First-principles data

When ordered Sn0.25Si0.75O2 [No. 12] is calculated with HSE06@PBE, the calculated band gap is 5.5 eV.

We ran DFT (PBE) on hexagonal close-packed ruthenium and found that its density of states within about 0.2 eV of the Fermi level is 0.843 states/eV per atom.

When Li2SbNbO6 [No. 148] is calculated with vdW-DF-C09, the formation energy is -2.3 eV/atom.

We ran rev-vdW-DF2 on NbSn3S8 [No. 6] and found that its mean distance from the Nb site to its 6 nearest neighbours is 2.495 Å.

When AgSn [No. 187] (same cell size and shape as AgAl) is calculated with DFT (r2SCAN), the calculated band gap is 0.0 eV.

When In3AlGa2N6 [No. 157] is calculated with vdW-DF-cx, the hole mass (harmonic mean over directions) is 0.274 m_e.

When Zr2W3N5 [No. 166] (under 20 GPa pressure) is calculated with DFT (LDA), the density of states within about 0.2 eV of the Fermi level is 0.407 states/eV per atom.

When LuMn4As2 [No. 136] is calculated with DFT (PBE), the formation energy is -0.4 eV/atom.

When ordered Hf0.5Ti0.5Si0.5Ge0.5 [No. 6] is calculated with DFT (PBEsol), the formation energy is -0.5 eV/atom.

When Ga2InAsSb2 [No. 119] (strained +4.5% in shear between [001] and [110]) is calculated with DFT (PBEsol), the mean distance to the nearest neighbour is 2.805 Å, the shortest distance from Sb to its first shell of neighbours is 2.848 Å and the longest distance from Sb to its first shell of neighbours is 3.042 Å.

We ran EAM (force field) on CuZr [Cm] (+2.4% uniaxial strain along [100], other dimensions held) (remark: doubtful: it relaxed to a cell whose proportions differ from the given one's by over 8%) and found that its energy relative to the unstrained cell is 6.087 meV/atom and its uniaxial stress, positive in tension is 4.334 GPa.

When ordered In0.5Al0.5P [No. 115] (ε_biax = +0.5% in the (001) plane) is calculated with DFT (PBE), the energy relative to the unstrained cell is 0.365 meV/atom and the mean in-plane stress, positive in tension is 0.518 GPa.

When a 2D sheet of ordered W0.5Mo0.5TeS (under an in-plane biaxial strain of +4.8%) is calculated with PBE+SOC, the work function is 5.0 eV.

When ordered Mg0.4Cd0.2Zn0.4O [No. 160] is calculated with DFT (LDA), the calculated smallest direct gap is 0.568 eV.

We ran DFT (PBEsol) on LiAgCSe3 [No. 9] (under 6 GPa pressure) and found that its volume is 18 Å³/atom.

We ran DFT (PBEsol) on Fe2MnAlO6 [P4/mmm] (at 8 GPa) and found that its density of states within about 0.2 eV of the Fermi level is 0.786 states/eV per atom, its spin polarisation near the Fermi level is -40.87 % and its largest spin moment on one atom is 3.646 μB.

When CdInAlO4 [No. 160] (uniaxial strain ε = -2% along [0001]) is calculated with PBE+D3 (remark: doubtful: the differences between the cells may be largely numerical noise or rounding), the mean electron effective mass is 0.21 m_e.

When Y2GaAlN4 [P2/m] is calculated with DFT (LDA), the volume is 11 Å³/atom.

We ran DFT (PBEsol) on HT-clinoenstatite magnesium metasilicate and found that its hole mass (harmonic mean over directions) is 3.496 m_e.

When TiO2 (titanium dioxide) [No. 154] (ε_biax = +1.6% in the (0001) plane) is calculated with GFN1-xTB (tight binding) (remark: doubtful), the hole mass (harmonic mean over directions) is 2.429 m_e. Experiment gives unstrained TiO2 (anatase, I41/amd) a hole mass of 0.8 m_e.

When a 2D sheet of PbZrBr6 (under an in-plane biaxial strain of +1.5%) is calculated with HSE06@PBE, the ionization energy is 7.7 eV.

When MgTe2 [R-3m] is calculated with DFT (PBEsol), the volume is 32 Å³/atom. Measurements on MgTe2 (Pa-3) find a volume of 28.89 Å³/atom (diffraction).

We ran DFT (PBEsol) on MnAl2Te4 [No. 42] and found that its volume is 30 Å³/atom.

When wurtzite GaN [P63mc] (+1% uniaxial strain along [0001]) is calculated with DFT (PBEsol) (remark: without LO-TO splitting), the highest zone-center phonon frequency is 668 cm-1. As measured, unstrained GaN (P63mc) has a highest zone-centre phonon of 692 cm⁻¹ (300 K, inelastic x-ray scattering).